First-principles data

formula  symmetry  method  remark  mean atomic volume [A^3/atom]  experimental value
Ba4SbTe2Br  I4/mmm  OFR2  -  41.3  -
tetragonal CuInSn  P42/mmc, No. 131  r2SCAN  -  21.4  -
CaYC4  P4/nmm  PET-OMAD-S (machine-learned potential)  -  14.2  -
rhombohedral TaMo6  R-3, No. 148  PET-OMat-S (machine-learned potential)  -  16.1  -
monoclinic CsRbAu2SSe  Pm, No. 6  PET-MAD-S 1.6 (machine-learned potential)  -  37.0  -
rhombohedral Rh2Co3  R-3m, No. 166  PBEsol  -  11.9  -
cubic Mn3Cr8Si5  Pm-3m, No. 221  PBEsol  doubtful  11.5  -
tetragonal CsAgO  I4/mmm, No. 139  MACE-MPA-0 (machine-learned potential)  -  28.2  volume = 26.96 Å³/atom (diffraction)
WO2  Fm-3m  PBEsol  -  9.7  WO2 (P21/c): volume = 11.09 Å³/atom (diffraction)
orthorhombic TiMo5PtAl  Pmm2, No. 25  MACE-MPA-0 (machine-learned potential)  -  15.7  -
cubic TiVMoCo  F-43m, No. 216  PBEsol  -  13.2  -
orthorhombic Hf4Zr2GaBi2  Amm2, No. 38  HSE12s  -  22.2  -
tetragonal CaLa  P4/nmm, No. 129  r2SCAN  -  40.4  -
cubic Ag3AsO4 (trisilver arsenate)  P-43n, No. 218  LDA  -  13.6  volume = 14.31 Å³/atom (diffraction)
hexagonal LaSF (lanthanum sulfofluoride)  P-6m2, No. 187  r2SCAN  -  19.9  LaSF (P4/nmm): volume = 19.09 Å³/atom (diffraction)
monoclinic Sr3CaZn4O8  Pm, No. 6  MACE-MPA-0 (machine-learned potential)  -  13.9  -
triclinic V3Mo3Al  P-1, No. 2  MACE-MPA-0 (machine-learned potential)  -  14.6  -
monoclinic AgBiW2O8 (silver bismuth tungstate)  C2/m, No. 12  PBEsol  -  13.2  -
tetragonal Mg3PtAu2  P4/mmm, No. 123  PBEsol  -  16.6  -
monoclinic CuAlSTe  Cc, No. 9  r2SCAN  -  22.5  -
LiMgPdSn-type TiFeCoSn  -  PBEsol  -  13.4  -
Ni5Ru3Si12  C222  MACE-MPA-0 (machine-learned potential)  -  13.1  -
Sr4Pb4Si3Ge  Pm  PBEsol  -  27.9  -
monoclinic KNa2Ga3Te6  C2/m, No. 12  r2SCAN  -  28.9  -
monoclinic Sc2FeZnC  C2/m, No. 12  SevenNet-l3i5 (machine-learned potential)  -  15.5  -
rhombohedral V3Cr3Pd2  R32, No. 155  SevenNet-0 (machine-learned potential)  -  13.2  -
orthorhombic Ca2Pb4Te2Se3S  Pmmm, No. 47  r2SCAN  -  30.1  -
monoclinic TaNi4Ga  C2/m, No. 12  PET-OMat-S (machine-learned potential)  -  12.5  -
ScAg2Zn  P4mm  r2SCAN+D3(BJ)  -  17.3  -
hexagonal WRu5  P-62m, No. 189  PBEsol  -  13.7  -
tetragonal Fr2MgF4  I4/mmm, No. 139  PET-MAD-S 1.6 (machine-learned potential)  -  20.6  -
Ti4CoNi3  Amm2  PBEsol  -  13.0  -